With optB88-vdW, we obtain for Ni3Pd3Sn2 [No. 25] an average volume per atom of 15 Å^3/atom.
Calculations on TiGe [No. 225] with DFT (PBEsol) yield an average volume per atom of 17 Å^3/atom.
With optB88-vdW, we obtain for Ge3Hf3N8 [No. 6] an average volume per atom of 15 Å^3/atom.
With DFT-LDA, we obtain for Mg3SeTe2 [No. 12] an average volume per atom of 24 Å^3/atom.
With DFT (PBE), we obtain for Pb4CdS4Se [No. 8] an average volume per atom of 27 Å^3/atom.
Calculations on Mg2CdZnO4 [No. 123] with DFT (PBEsol) yield an average volume per atom of 11 Å^3/atom.
With PET-OMat-S (machine-learned potential), we obtain for WSiC2 [No. 186] an average volume per atom of 12 Å^3/atom.
With PBE+D3, we obtain for CO2 [No. 180] an average volume per atom of 8 Å^3/atom. In the lab, CO2 (Pa-3) shows a volume of 14.82 Å³/atom (150 K, diffraction).